Ba5Cd2Sb5F (Cmcm): calculated and measured properties

### Volume
| source | value | notes |
|---|---|---|
| r2SCAN+rVV10 | 33.88 Å³/atom | calculated |
| lab | 33.53 Å³/atom | 120 K, diffraction |